Simulation summary

crystal & symmetry & system & experimental value & method & result \\
\hline
HgI2Pb2S2 & C2/m & - & - & rev-vdW-DF2 & lattice parameter along the a axis 14.05 angstrom; b-axis lattice constant 4.396 angstrom; unit-cell parameter c 9.179 angstrom; density 6.838 g/cm3; mean nearest-neighbour distance 2.811 angstrom; β (conventional cell) 126.9 deg \\
Al2Ca2Te5 & P-3m1 & - & - & HSE06+D3 & lattice parameter along the a axis 4.329 angstrom; unit-cell parameter c 18.28 angstrom; density 4.322 g/cm3; mean nearest-neighbour distance 2.751 angstrom; smallest first-neighbour distance of tellurium 2.501 angstrom; maximum first-shell bond length around tellurium 3.136 angstrom \\
Ga4SSe3 & P63mc & pressurized to 4.5 GPa & - & HSE06+D3 & lattice parameter along the a axis 3.633 angstrom; unit-cell parameter c 30.16 angstrom; density 5.277 g/cm3; mean nearest-neighbour distance 2.388 angstrom; smallest first-neighbour distance of gallium 2.330 angstrom; maximum first-shell bond length around gallium 2.410 angstrom \\
Ba2Al3GaO8 & P3 & - & - & HSE06 & lattice parameter along the a axis 5.237 angstrom; unit-cell parameter c 8.945 angstrom; density 4.324 g/cm3; mean nearest-neighbour distance 1.912 angstrom \\
Mo2Ni & I4/mcm & (001) biaxial strain, ε = -0.8% & - & r2SCAN & lattice parameter along the a axis 5.875 angstrom; unit-cell parameter c 4.818 angstrom; density 10.01 g/cm3; mean nearest-neighbour distance 2.476 angstrom; smallest first-neighbour distance of molybdenum 2.510 angstrom; maximum first-shell bond length around molybdenum 2.538 angstrom \\
lithium trisilicate (Li2Si3O7) & Pbcm & uniaxial strain ∥ [100]: -1.6% & Li2Si3O7 (Pbcm): a = 5.997, b = 4.869, c = 19.648 Å (298 K, diffraction, on the paper's own axes) & HSE06 & lattice parameter along the a axis 5.892 angstrom; b-axis lattice constant 4.907 angstrom; unit-cell parameter c 19.80 angstrom; density 2.438 g/cm3; mean nearest-neighbour distance 1.652 angstrom; smallest first-neighbour distance of oxygen 1.577 angstrom \\
C6H15Cl3CuN2O & Pna21 & at 1.5 GPa & C6H15Cl3CuN2O (Pna21): a = 15.847, b = 7.682, c = 8.976 Å (93 K, diffraction, on the paper's own axes) & rVV10 & lattice parameter along the a axis 15.71 angstrom; b-axis lattice constant 7.299 angstrom; unit-cell parameter c 8.817 angstrom; density 1.978 g/cm3; mean nearest-neighbour distance 1.239 angstrom; smallest first-neighbour distance of oxygen 0.996 angstrom \\
S3Sb4Te3 & Cm & - & - & rev-vdW-DF2 & lattice parameter along the a axis 19.53 angstrom; b-axis lattice constant 4.105 angstrom; unit-cell parameter c 7.130 angstrom; density 5.658 g/cm3; mean nearest-neighbour distance 2.824 angstrom; β (conventional cell) 97.37 deg \\
CdCu2GeTe4 & I-4 & (001) biaxial strain, ε = -3% & unstrained CdCu2GeTe4 (stannite, I-42m): density 6.12 g/cm³ (300 K, X-ray) & r2SCAN & lattice parameter along the a axis 5.941 angstrom; unit-cell parameter c 12.70 angstrom; density 6.096 g/cm3; mean nearest-neighbour distance 2.594 angstrom; smallest first-neighbour distance of tellurium 2.552 angstrom; maximum first-shell bond length around tellurium 2.790 angstrom \\
Au7Ga2In2 & C2/m & - & - & PBEsol & lattice parameter along the a axis 12.03 angstrom; b-axis lattice constant 8.862 angstrom; unit-cell parameter c 4.220 angstrom; density 13.60 g/cm3; mean nearest-neighbour distance 2.625 angstrom; β (conventional cell) 108.4 deg \\
IrLiSiZr & F-43m & - & - & PBEsol & lattice parameter along the a axis 6.154 angstrom; density 9.075 g/cm3; mean nearest-neighbour distance 2.665 angstrom \\
Zr4NiGa & P4/mcc & at 9 GPa & - & r2SCAN & lattice parameter along the a axis 6.491 angstrom; unit-cell parameter c 5.162 angstrom; density 7.533 g/cm3; mean nearest-neighbour distance 2.668 angstrom; smallest first-neighbour distance of nickel 2.581 angstrom; maximum first-shell bond length around nickel 2.712 angstrom \\